Simulation summary

L10 NiFe, (001) biaxial strain, ε = +2.4% / DFT (PBEsol) / V/N: 11 Å^3/atom [experiment: unstrained NiFe (P4/mmm): volume 11.49 Å³/atom (diffraction)]
MnNiAl in P6_3/mmc, +2% uniaxial strain parallel to [1-100] / r2SCAN+rVV10 / net magnetization: 1.3 μB/atom
MoSSe in P-3m1 / PBE+D3(BJ) / computed lowest direct band-gap energy E_dir: 1.616 eV
molybdenum mononitride in P6_3/mmc, +0.8% uniaxial strain parallel to [0001] / DFT (PBEsol) (remark: doubtful: the average over energy may be far from the value at the Fermi level itself, and can even change the other way) / electronic density of states near the Fermi level (within about 0.2 eV): 0.379 states/eV per atom
Sn2MgSe3 in P4/nmm / HSE06@PBE / computed VBM–CBM gap: 0.4 eV
TaNb3CP3 in R3m / MS2 (remark: doubtful: it includes the strain energy of another functional's geometry) / formation energy from the elements: -0.5 eV/atom
strontium zirconium selenide in P6_3/mmc, at a pressure of 0.5 GPa / r2SCAN meta-GGA (remark: doubtful) / electronic density of states near the Fermi level (within about 0.2 eV): 0.103 states/eV per atom
cassiterite (tin dioxide) / HSE06@PBE / computed VBM–CBM gap: 2.7 eV [experiment: band gap 3.59 eV (rutile, direct forbidden)]
LuPb2 in I4/mmm / DFT (PBE) / computed VBM–CBM gap: 0.0 eV
aluminum vanadate in I4_1/a / vdW-DF / computed lowest direct band-gap energy E_dir: 2.033 eV
Sn2GeSiO8 in Imm2, -2.4% biaxial strain in the (001) plane / SevenNet-l3i5+D3(BJ) (machine-learned potential) / elastic strain energy: 11.74 meV/atom / average in-plane stress (σxx + σyy)/2 (tensile > 0): -7.615 GPa
CSiO4 in Imm2 / HSEsol / computed VBM–CBM gap: 7.3 eV